Calculated properties

crystal & space group & system & method & result & experimental value \\
\hline
orthorhombic BeZnO2 & Pmn21 & -1% equibiaxial strain in (001) & PBE & unit-cell parameter a 2.908 angstrom; unit-cell parameter b 5.348 angstrom; unit-cell edge length c 4.763 angstrom; calculated density 4.771 g/cm³; average nearest-neighbor distance 1.725 angstrom; shortest Be nearest-neighbour distance 1.611 angstrom & - \\
orthorhombic ordered W0.5Mo0.5 & Cmme & at 12 GPa & PBEsol & unit-cell parameter a 3.104 angstrom; unit-cell parameter b 4.393 angstrom; unit-cell edge length c 8.792 angstrom; calculated density 15.50 g/cm³; average nearest-neighbor distance 2.682 angstrom; shortest W nearest-neighbour distance 2.689 angstrom & - \\
Ag & R-3m & - & r2SCAN & unit-cell parameter a 2.908 angstrom; unit-cell edge length c 21.32 angstrom; calculated density 10.33 g/cm³; average nearest-neighbor distance 2.902 angstrom; shortest distance between silver and a neighbouring atom 2.902 angstrom & Ag (Fm-3m): density 10.5 g/cm³ (bulk) \\
ScIn2AlO6 & R3 & at 15 GPa & PBEsol & unit-cell parameter a 5.183 angstrom; unit-cell edge length c 13.56 angstrom; calculated density 6.277 g/cm³; average nearest-neighbor distance 1.941 angstrom; shortest O nearest-neighbour distance 1.871 angstrom; longest O–neighbour distance in the first coordination sphere 2.234 angstrom & - \\
orthorhombic SrPbTi2O6 & Imm2 & uniaxial strain ∥ [001]: -1.5% & PBE & unit-cell parameter a 5.635 angstrom; unit-cell parameter b 7.875 angstrom; unit-cell edge length c 5.634 angstrom; calculated density 6.463 g/cm³; average nearest-neighbor distance 2.022 angstrom; shortest Pb nearest-neighbour distance 2.510 angstrom & - \\
skutterudite IrSb3 & - & uniaxial strain ∥ [111]: -0.8% & r2SCAN & unit-cell parameter a 9.315 angstrom; calculated density 9.162 g/cm³; average nearest-neighbor distance 2.631 angstrom; shortest Ir nearest-neighbour distance 2.628 angstrom; longest Ir–neighbour distance in the first coordination sphere 2.636 angstrom; average transverse strain 0.214 % & unstrained IrSb3 (Im-3): a = 9.253 Å; unstrained IrSb3 (skutterudite, Im-3): density 9.35 g/cm³ (298 K, X-ray density) \\
monoclinic FeNiP6 & C2/m & - & PBE & unit-cell parameter a 10.97 angstrom; unit-cell parameter b 7.764 angstrom; unit-cell edge length c 7.753 angstrom; angle between the a and c axes of the conventional cell 134.9 deg & - \\
rhombohedral InAlO3 & R3c & +1.5% equibiaxial strain in (0001) & PBEsol & unit-cell parameter a 5.228 angstrom; unit-cell edge length c 13.19 angstrom; calculated density 6.056 g/cm³; average nearest-neighbor distance 1.951 angstrom; shortest O nearest-neighbour distance 1.909 angstrom; longest O–neighbour distance in the first coordination sphere 2.299 angstrom & - \\